Simulation summary

According to PBE+D3(BJ), TaZr<sub>2</sub>TiSe<sub>8</sub> (space group C2/m) ((100) in-plane biaxial strain of -1.5%) has a longest distance from Se to its first shell of neighbours of 2.655 Å and a strain normal to the (100) plane of 0.577 %.

According to PBE+D3(BJ), Nb2S3Se (space group P-6m2) (P-6m2 order with 20% unlike pairs) has a calculated band gap of 0.00 eV.

According to GGA-PBE, VMo<sub>2</sub>WS<sub>8</sub> (space group P3m1) ((0001) in-plane biaxial strain of -1.5%) has a calculated band gap of 0.00 eV.

At the vdW-DF2 level, rutile-type ruthenium dioxide shows a volume of 11.4 Å³ per atom. When it is measured, the volume is 10.45 Å³/atom (diffraction).

At the GGA-PBE level, Sc2InGa2N5 (space group R-3m) shows a lattice constant a of 3.163 Å, a lattice constant c of 38.38 Å, a density of 6.205 g/cm³, a mean distance to the nearest neighbour of 2.209 Å, a shortest distance from In to its first shell of neighbours of 2.322 Å and a longest distance from In to its first shell of neighbours of 2.322 Å.

At the HSE06@PBE level, a two-dimensional structure of GaAl<sub>2</sub>In<sub>3</sub>Se<sub>6</sub> shows a calculated smallest direct gap of 2.452 eV.

According to PBE0, CuAu-ordered Ga<sub>2</sub>PAs (space group P-4m2) has a calculated smallest direct gap of 2.671 eV. When GaP0.5As0.5 (alloy, F-43m) is measured, the smallest direct gap is 2.04 eV (polycrystal, 1e+17 carriers per cm³, 300 K, electroreflectance).

At the LDA level, AlInN<sub>2</sub> (space group P3m1) ([0001] axis strained uniaxially by +0.5%) shows an energy relative to the unstrained cell of 0.294 meV/atom and a uniaxial stress, positive in tension of 1.516 GPa.

According to r²SCAN, R-phase bismuth ferrite ((0001) in-plane biaxial strain of +2.25%) has a hole mass (harmonic mean over directions) of 1.455 m_e, a largest spin moment on one atom of 3.965 μB and a mean in-plane stress, positive in tension of 6.631 GPa. In the lab, unstrained BiFeO3 (R3c) shows an ordered moment of 3.75 μB (for Fe).

According to GGA-PBE, SnWO5 (space group Pm) (+2.25% biaxial strain in the (010) plane, other dimensions held) has an energy relative to the unstrained cell of 11.12 meV/atom and a mean in-plane stress, positive in tension of 5.419 GPa.

At the rigid-ion Morse (force field) level, Zn<sub>2</sub>MgO<sub>3</sub> (space group Cmc2<sub>1</sub>) ((001) in-plane biaxial strain of -1.5%) shows an energy relative to the unstrained cell of 2.976 meV/atom and a mean in-plane stress, positive in tension of -2.743 GPa.

According to SevenNet-0 (machine-learned potential), Ca2OBr2 (space group Cmmm) has a volume of 23.6 Å³ per atom.

According to r²SCAN, Al<sub>4</sub>PAs<sub>3</sub> (space group Cm) (with the lattice vectors of Ga<sub>4</sub>PAs<sub>3</sub>) has a hole mass (harmonic mean over directions) of 0.360 m_e.

At the r²SCAN level, a two-dimensional structure of ZnMnPCl (remark: not the ground state) shows a largest spin moment on one atom of 4.397 μB.

At the r²SCAN level, SnSi5 (space group P3m1) (remark: doubtful: the gap is so narrow that the bands may be inverted) shows a mean electron mass of 0.28 electron masses.

At the GLLB-SC level, Cu2Sc2S3Se (space group C2) (at 1.5 GPa) (remark: doubtful) shows a hole mass (harmonic mean over directions) of 2.214 m_e.

At the GGA-PBEsol level, Al<sub>7</sub>InN<sub>8</sub> (space group P3m1) (with the lattice vectors of GaAl<sub>7</sub>N<sub>8</sub>) shows a hole mass (harmonic mean over directions) of 0.832 m_e.

At the WC level, ZrMoCo6 (space group Pmm2) (remark: doubtful: it includes the strain energy of another functional's geometry) shows an energy of formation of -0.09 eV per atom.

According to GGA-PBE, InAgCoCe<sub>2</sub> (space group Pmc2<sub>1</sub>) ((100) in-plane biaxial strain of -1%) has a lattice constant a of 3.801 Å, a lattice constant b of 7.640 Å, a lattice constant c of 7.795 Å, a density of 8.243 g/cm³, a mean distance to the nearest neighbour of 2.727 Å and a shortest distance from Co to its first shell of neighbours of 2.611 Å.

According to EAM (force field), fluorite-type CuAl<sub>2</sub> ((001) in-plane biaxial strain of -1.5%) has a lowest optical phonon at the zone centre (negative if imaginary) of 321.7 cm⁻¹.

At the r²SCAN+D3(BJ) level, Zn<sub>2</sub>Be<sub>2</sub>STe<sub>3</sub> (space group Cm) ((001) in-plane biaxial strain of +3%) shows a calculated smallest direct gap of 1.627 eV.

At the HSE06@PBE level, InCaRbP<sub>2</sub> (space group P-4m2) ((001) in-plane biaxial strain of +1.2%) shows a calculated smallest direct gap of 1.558 eV.

At the GGA-PBE level, ReMoTe<sub>4</sub> (space group P-3m1) (remark: doubtful: it includes the strain energy of another functional's geometry) shows an energy of formation of 0.10 eV per atom.

At the GGA-PBE level, GaScO3 (space group R3c) (remark: doubtful) shows a hole mass (harmonic mean over directions) of 2.107 m_e.